According to mBEEF, rhombohedral VPbO₂ (R-3m) (remark: doubtful: it includes the strain energy of another functional's geometry) has a ΔHf of -1.86 eV per atom.
At the PET-OMat-S (machine-learned potential) level, NaCdI3 (R-3) (+2% biaxial strain in the (0001) plane, other dimensions held) shows an E(ε) − E(0) of 3.621 meV atom⁻¹ and an average in-plane stress (tensile positive) of 0.735 GPa.
At the rev-vdW-DF2 level, tetragonal In₂SnF₄ (I4/mmm) shows a cell volume per atom of 19.0 Å^3/atom.
At the rVV10 level, triclinic C₇H₇Cl₂CuN₇ (P-1) (remark: without LO-TO splitting) shows a highest optical phonon frequency at Γ of 3102 cm^-1.
At the HSEsol level, tetragonal Ti₂Fe₂Co₂AlGa (P-4m2) shows a theoretical minimum direct band gap of 1.139 eV.
At the PET-OMat-S (machine-learned potential) level, TaTi2SiC4 (P3m1) shows a ΔHf of -0.11 eV per atom.
According to DFT-HSE06, rhombohedral Cs₃K₂AuBi₂ (R-3m) has a ΔHf of -0.48 eV per atom.
At the DFT-PBEsol level, orthorhombic Pt₇LiCu₄ (Pmm2) shows a D_calc of 16.47 g cm⁻³, a nearest-neighbor distance averaged over all atoms of 2.604 Å, a lattice constant a of 2.719 Å, a lattice constant b of 8.115 Å, a lattice parameter c of 7.435 Å and an average nearest-neighbor distance at the 12-coordinate Pt site of 2.702 Å.
According to DFT-PBEsol, MnPd5Co6 (Cmmm) has a cell volume per atom of 12.5 Å^3/atom.
According to PET-OMAD-S (machine-learned potential), MAX-phase Ti₂GaC (+2.4% uniaxial deformation along [0001], cell otherwise fixed) has an E(ε) − E(0) of 5.741 meV atom⁻¹ and a σ (uniaxial, tension positive) of 5.653 GPa.
According to DFT-PBEsol, tetragonal Ti₅CuNi₂ (P4/mmm) has a bulk modulus B of 147 GPa.
According to DFT-r2SCAN, monoclinic Na₄GaCl₅ (C2/m) has a harmonic mean of the directional hole effective masses of 2.256 m_0.
At the r2SCAN+rVV10 level, LaIrGe3 (I4mm) shows a density of states N(E) averaged over approximately EF ± 0.2 eV of 0.285 states/eV per atom.
In experiments on unstrained TiSi2 (Fddd), the volume is 14.14 Å³/atom (diffraction). At the DFT-r2SCAN level, C40 TiSi₂ (P6₂22) (+1% axial strain in the [1-100] direction) shows a cell volume per atom of 14.1 Å^3/atom.
According to AM05, tetragonal PbB₂Te₄ (I422) has a ΔHf of 0.16 eV per atom.
At the MACE-MPA-0 (machine-learned potential) level, monoclinic Sr₂AuBiO₆ (C2/m) shows a cell volume per atom of 15.8 Å^3/atom.
At the MACE-MPA-0 (machine-learned potential) level, tetragonal LaAgW₂O₈ (I-4) shows a cell volume per atom of 14.6 Å^3/atom.
According to DFT-r2SCAN, tetragonal Cr₇Sn (I4/mmm) (remark: doubtful) has a polycrystalline shear wave velocity of 3.368 km s⁻¹ and a Debye temperature from elastic constants of 450.7 K.
At the DFT-HSE06 level, cubic MgZrF₆ shows a lattice constant a of 7.991 Å, a D_calc of 2.988 g cm⁻³ and a nearest-neighbor distance averaged over all atoms of 1.990 Å.
At the SevenNet-0 (machine-learned potential) level, LaNiCuSi2 (P4/nmm) (+0.5% biaxial strain in the (001) plane) shows an E(ε) − E(0) of 0.323 meV atom⁻¹ and an average in-plane stress (tensile positive) of 0.623 GPa.
According to DFT-PBEsol, orthorhombic Mg₂MoO₅ (Cmcm) (under 15 GPa) has an E_onset (α = 10 μm⁻¹) of 2.964 eV, a reflectivity at 589 nm of 20.93 %, an index of refraction n for 589 nm light of 2.686, an extinction coefficient at 589 nm of 0.012 and an index of refraction n for 193 nm light of 1.387.
At the HSE06+D3(BJ) level, monoclinic C₁₈H₁₂N₂O₂ (C2) shows an electron effective mass of 3.46 m_0.
According to DFT-HSE06, cubic Ba₂ZnSeO₆ (Fm-3m) (+2.4% axial strain in the [001] direction) has a theoretical Eg of 1.35 eV.
Experimentally, Al (Fm-3m) has a Poisson's ratio of 0.33 (cast), a longitudinal speed of sound of 6260 m/s (from measured elastic properties) and a transverse speed of sound of 3.04 km/s (298 K). At the DFT-r2SCAN level, rhombohedral Al (R-3m) shows a C13 of 61.74 GPa, a C33 of 154.3 GPa, a C44 of 26.42 GPa, a ν (Hill average) of 0.330, a longitudinal sound velocity vl (polycrystalline) of 6.984 km s⁻¹ and a polycrystalline shear wave velocity of 3.520 km s⁻¹.
According to DFT (LDA), monoclinic C₁₂H₁₂S₄ (P2₁/c) (under 2 GPa) has a theoretical minimum direct band gap of 1.123 eV.
At the DFT-r2SCAN level, trigonal SnAg₃Au₃In₅ (P3m1) (remark: doubtful) shows a density of states N(E) averaged over approximately EF ± 0.4 eV of 0.401 states/eV per atom.
At the r2SCAN+SOC level, orthorhombic YCu (Cmcm) shows a cell volume per atom of 21.5 Å^3/atom.
According to PBEsol+U, orthorhombic V₂MoO₈ (Cmm2) (-0.75% axial strain in the [100] direction) has an electron effective mass of 1.00 m_0.
According to r2SCAN+D3(BJ), monoclinic C₅FeO₅ (C2/c) (remark: doubtful) has a shortest O–neighbor distance in the first coordination shell of 1.140 Å.
According to DFT (LDA), cubic Rb₂NbCl₆ (Fm-3m) has a density of states N(E) averaged over approximately EF ± 0.2 eV of 1.098 states/eV per atom.
At the DFT-r2SCAN level, trigonal Cu₂Al₃ (P-3m1) (+2.4% axial strain in the [1-100] direction) shows an average transverse strain of -0.655 %.
According to DFT-PBEsol, orthorhombic RuCo₄Ni (Amm2) has a density of states N(E) averaged over approximately EF ± 0.2 eV of 1.165 states/eV per atom, a spin polarisation of the electronic states near the Fermi level of -16.60 % and a highest spin moment of any atom of 1.686 μB.